PrPdIn2 (I4mm): theory against experiment

### Volume
| source | value | notes |
|---|---|---|
| r²SCAN | 23.19 Å³/atom | calculated |
| expt. | 22.60 Å³/atom | diffraction |